## Hf2GeN (P63/mmc), -2.4% biaxial strain in the (0001) plane
r2SCAN meta-GGA results
a-axis lattice constant: 3.167 Å
unit-cell parameter c: 13.67 Å
theoretical density: 12.41 g/cm³
average nearest-neighbor distance: 2.378 Å
shortest Hf–X distance (X in the first shell): 2.234 Å
first-shell Hf bond distance (max.): 2.234 Å

## Ni5Sn (Cmmm)
r2SCAN meta-GGA results
a-axis lattice constant: 3.674 Å
unit-cell edge length b: 10.74 Å
unit-cell parameter c: 3.624 Å
theoretical density: 9.575 g/cm³
average nearest-neighbor distance: 2.489 Å
average distance between Sn and its 12 nearest neighbours: 2.599 Å

## monoclinic BaHBrCl (Pm), under 2 GPa
HSE06 hybrid DFT results
a-axis lattice constant: 5.226 Å
unit-cell edge length b: 5.276 Å
unit-cell parameter c: 7.442 Å
theoretical density: 4.107 g/cm³
average nearest-neighbor distance: 2.467 Å
shortest Br–X distance (X in the first shell): 2.832 Å

## SrAuIn2Ge (I4mm), +0.5% uniaxial strain along [110]
r2SCAN meta-GGA results
a-axis lattice constant: 4.561 Å
unit-cell parameter c: 11.86 Å
theoretical density: 7.897 g/cm³
average nearest-neighbor distance: 2.812 Å
shortest Au–X distance (X in the first shell): 2.519 Å
first-shell Au bond distance (max.): 2.800 Å

## Cs2TeN2 (R-3m)
HSE06 hybrid DFT results
a-axis lattice constant: 6.393 Å
unit-cell parameter c: 15.79 Å
theoretical density: 3.757 g/cm³
average nearest-neighbor distance: 2.583 Å

## rhombohedral InGeTe₃ (R3̄)
r²SCAN+D3(BJ) results
a-axis lattice constant: 7.144 Å
unit-cell parameter c: 21.62 Å
theoretical density: 5.945 g/cm³
average nearest-neighbor distance: 2.629 Å
average distance between Ge and its 4 nearest neighbours: 2.534 Å
experiment: a = 7.086, c = 21.206 Å (single crystal)

## orthorhombic V₂MgO₆ (Amm2)
HSE06 hybrid DFT results
a-axis lattice constant: 5.124 Å
unit-cell edge length b: 5.423 Å
unit-cell parameter c: 9.612 Å
theoretical density: 2.763 g/cm³
average nearest-neighbor distance: 1.739 Å

## trigonal Ag₂CaBaP₂ (P3̄m1)
r2SCAN meta-GGA results
a-axis lattice constant: 4.413 Å
unit-cell parameter c: 8.294 Å
theoretical density: 5.401 g/cm³
average nearest-neighbor distance: 2.786 Å

## YScAlN3 (P3m1), +0.8% uniaxial strain along [1-100]
r2SCAN meta-GGA results
a-axis lattice constant: 3.210 Å
unit-cell parameter c: 7.752 Å
theoretical density: 4.897 g/cm³
average nearest-neighbor distance: 2.216 Å
shortest N–X distance (X in the first shell): 2.141 Å
first-shell N bond distance (max.): 2.363 Å

## orthorhombic CuGeO₃, +1% equibiaxial strain in (001)
r²SCAN+D3(BJ) results
remark: not the ground state
a-axis lattice constant: 8.332 Å
unit-cell edge length b: 2.966 Å
unit-cell parameter c: 4.793 Å
theoretical density: 5.163 g/cm³
average nearest-neighbor distance: 1.790 Å
shortest Cu–X distance (X in the first shell): 1.938 Å
experiment: CuGeO3 (orthorhombic, paramagnetic undimerized, Pmma): a = 4.796, b = 8.466, c = 2.94 Å (295 K, Pbmm setting, X-ray and neutron powder diffraction, on the paper's own axes); unstrained CuGeO3 (Pmma): density = 5.11 g/cm³

## cubic FeCrTa₂ (Fm3̄m)
r2SCAN meta-GGA results
a-axis lattice constant: 6.107 Å
theoretical density: 13.70 g/cm³
average nearest-neighbor distance: 2.644 Å

## AlSb (P42/mnm), -1.5% uniaxial strain along [110]
r2SCAN meta-GGA results
a-axis lattice constant: 7.496 Å
unit-cell parameter c: 4.399 Å
theoretical density: 3.999 g/cm³
average nearest-neighbor distance: 2.660 Å
shortest Al–X distance (X in the first shell): 2.657 Å
first-shell Al bond distance (max.): 2.692 Å
experiment: unstrained AlSb (F-43m): density = 4.26 g/cm³ (300 K)